Computed values

Formula  Space group  System  experiment  Method  Mean atomic volume [Å³ per atom]
InS  P-6m2  +1.5% biaxial strain in the (0001) plane  unstrained InS (Pnnm): volume = 23.29 Å³/atom (diffraction)  PET-MAD-S 1.6+D3(BJ) (machine-learned potential)  26.7
FePS3  C2/m  -  volume = 19.57 Å³/atom (diffraction)  rVV10  19.6
VAlO3  R3c  spins ferromagnetic  -  GGA-PBE  9.5
SiO2  Cmcm  -0.5% biaxial strain in the (100) plane  unstrained SiO2 (P3221): volume = 12.54 Å³/atom (diffraction)  GGA-PBEsol  18.9